DFT results

compound & space group & case & functional & remark & result & experimental value \\
\hline
RuFeSe4 & P2/m & - & r²SCAN & - & Debye temperature ΘD from the average sound velocity 450.3 K & - \\
RuRh2Ni & P3m1, #156 & - & r²SCAN & - & theoretical E_gap 0.00 eV & - \\
InCu3O2 & Cmce, #64 & - & LDA & - & E_form -0.51 eV atom⁻¹ & - \\
CoPtPdNi & Pmmm, #47 & - & LAK & doubtful: it includes the strain energy of another functional's geometry & E_form -0.04 eV atom⁻¹ & - \\
GeWS3Se & P3m1, #156 & under 3 GPa & LDA & - & theoretical E_gap 0.00 eV & - \\
HfTi2IrSi4 & Pm & +1.5% biaxial strain in the (001) plane & PBEsol & - & distance from titanium to the furthest atom in its first coordination sphere 2.776 angstrom; relative change in the (001) interplanar spacing -1.742 % & - \\
PdCo3GeSi3 & R3, #146 & biaxial ε∥ = +2%, (0001) plane & PBEsol & - & electronic density of states near the Fermi level (within about 0.2 eV) 0.442 states/eV per atom & - \\
AuCrS2 & P-3m1, #164 & - & RPBE & - & total magnetic moment per atom 0.75 μB/atom & - \\
ZrMnSi2 & Pmn21 & - & r²SCAN & - & total magnetic moment per atom 0.54 μB/atom & - \\
AgCu4As3S4 & Pm, #6 & biaxial ε∥ = -1.5%, (001) plane & PBE & - & cell parameter a 5.391 angstrom; lattice parameter b 3.825 angstrom; c-axis length 11.64 angstrom; density ρ 4.969 g/cm3; average nearest-neighbor distance ⟨dNN⟩ 2.279 angstrom; minimum first-shell distance around Ag 2.444 angstrom & - \\
indium monosulfide & P-6m2, #187 & biaxial ε∥ = +3%, (0001) plane & PET-MAD-S 1.6+D3(BJ) (machine-learned potential) & without LO-TO splitting & top zone-centre optical mode 281 1/cm & unstrained InS (Pnnm): highest zone-centre phonon = 317.6 cm⁻¹ (single crystal, 300 K, Raman scattering) \\
Nb4Fe5Co3 & P63/mmc & - & PBE & - & E_form -0.15 eV atom⁻¹ & - \\